Computed values

- SnGe [C2/m], +2.25% biaxial strain in the (001) plane, other dimensions held: GFN1-xTB (tight binding) elastic strain energy 15.50 meV/atom, mean in-plane stress σ∥ (positive = tensile) 5.173 GPa
- K2O6BrCl [R3m]: HSEsol calculated Eg 5.83 eV
- LaTaO4 [P-4m2]: PBE volume 12.8 Å³/atom; vs measured: LaTaO4 (Cmc21): volume 13.72 Å³/atom (diffraction)
- AgInSe2 [R3m]: r²SCAN ρ 5.582 g/cc, mean nearest-neighbor separation 2.582 Å, unit-cell parameter a 4.336 Å, cell length c 20.86 Å, shortest interatomic distance involving Ag 2.566 Å; vs measured: AgInSe2 (chalcopyrite, I-42d): density 5.81 g/cm³ (X-ray)